Computed values

Formula & Space group & measured & Method & Formation energy per atom [eV/atom] \\
\hline
TiV$_{2}$O$_{6}$ & Pbcn & - & r2SCAN+U & -2.72 \\
PbTi$_{3}$N$_{2}$ & P6$_{3}$/mmc & - & DFT-r2SCAN & -1.30 \\
Ba$_{3}$Sn$_{4}$Bi & Cmc2$_{1}$ & - & r2SCAN+rVV10 & -0.75 \\
GaAl3N4 & Cm & - & DFT-r2SCAN & -1.38 \\
orthorhombic CaTiO$_{3}$ & - & formation enthalpy = -1660.6 kJ/mol, or -3.4422 eV/atom (298 K) & PBE0 & -3.30 \\
SrSi$_{2}$ & P$\bar{3}$m1 & SrSi2 (I41/amd): formation enthalpy = -120.9 kJ/mol, or -0.4177 eV/atom (298 K, Knudsen effusion mass spectrometry and weight loss) & DFT-r2SCAN & -0.42 \\
LiHo$_{4}$Al$_{3}$ & I4/mmm & - & DFT-r2SCAN & -0.38 \\
TmCuO$_{2}$ & R$\bar{3}$m & - & DFT-r2SCAN & -2.68 \\